DFT results

Task: estimate the r²SCAN0 result for O18Se5Sr2V3 in Pnma, orthorhombic (r2SCAN+U relaxed structure).
Answer: calculated bandgap energy 5.25 eV

Task: estimate the G0W0 from HSE06 result for MnWO4 in P2/c (on the r2SCAN+U structure).
Answer: calculated bandgap energy 3.98 eV

In the lab, BeTe (F-43m) shows a band gap of 2.8 eV (indirect).
Task: estimate the PBE0 result for B3 beryllium telluride (structure from r2SCAN relaxation).
Answer: calculated bandgap energy 3.35 eV

Task: estimate the CAM-B3LYP result for CuCd(SeO3)2 in P21/c (on the r2SCAN structure).
Answer: calculated bandgap energy 7.22 eV

Q: What does DFT (r2SCAN) give for Ba(IO3)2·H2O in C2/c?
A: The calculated bandgap energy is 4.26 eV.

Task: estimate the B3LYP result for corundum-type Mg4O9Ta2 in P-3c1, trigonal (structure from r2SCAN relaxation).
Answer: calculated bandgap energy 6.28 eV

As measured, Cu2O2Pb (C2/c) has a band gap of 1.7 eV (powder, optical measurement).
Q: What does LC-ωPBE give for Cu2O2Pb in C2/c, monoclinic (structure from r2SCAN relaxation)?
A: The calculated bandgap energy is 6.25 eV.

When CaTaO2N (orthorhombic perovskite, Pnma) is measured, the band gap is 2.4 eV (powder, diffuse reflectance).
Q: What does G0W0 from r²SCAN give for CaTaO2N (calcium tantalum oxynitride) in Pmc21, orthorhombic (structure from r2SCAN relaxation)?
A: The calculated bandgap energy is 2.92 eV.